WNi3 (space group P63/mmc) by MS1 -> density of states within about 0.2 eV of the Fermi level 0.938 states/eV per atom
Zr5Te4 (space group #87), under biaxial strain of +0.8% in the (001) plane by SevenNet-0 (machine-learned potential) -> energy relative to the unstrained cell 0.702 meV/atom, mean in-plane stress, positive in tension 0.648 GPa
Rb2CuNiCl6 (space group #164), (0001)-plane biaxial strain: +2%, cell clamped out of plane by HSE06 -> net moment 0.30 μB per atom
Tb2O3 (space group #164), under biaxial strain of -1% in the (0001) plane by PBEsol (remark: doubtful: the cells may be in different spin or electronic states, so their differences needn't come from the stated change) -> volume 13.4 Å³ per atom [measured: unstrained Tb2O3 (C2/m): volume = 14.19 Å³/atom (diffraction)]
Hf3Rh2PdAl3 (space group #189), under biaxial strain of -3% in the (0001) plane by r2SCAN (remark: doubtful) -> energy relative to the unstrained cell 14.94 meV/atom
C10H4Br4N2 (space group Cc), at 6 GPa by PET-MAD-S 1.6+D3(BJ) (machine-learned potential) (remark: without LO-TO splitting) -> top optical phonon 3292 cm⁻¹
C6H8N10O10 (space group #2), under biaxial strain of +1.6% in the (010) plane by HSE06+D3 -> calculated band gap 3.55 eV
HgMoF6 (space group #166) by LDA -> calculated band gap 0.60 eV
Pb2Cd2S3Te (space group #160) by HSE06 -> calculated smallest direct gap 1.717 eV
Ag3Mn3VS8 (space group #166), under biaxial strain of -0.75% in the (0001) plane by HISS -> density of states within about 0.4 eV of the Fermi level 0.105 states/eV per atom, spin polarisation near the Fermi level 99.91 %, largest spin moment on one atom 4.190 μB, energy relative to the unstrained cell 0.579 meV/atom, mean in-plane stress, positive in tension -0.709 GPa
GdAg2In (space group #123), 67% unlike-species pairs, P4/mmm ordering by PET-OMat-S (machine-learned potential) -> bulk modulus 58 GPa
Sc2YS (space group #166) by SCAN -> density of states within about 0.2 eV of the Fermi level 1.226 states/eV per atom, mean Fermi velocity 1.715 10⁵ m/s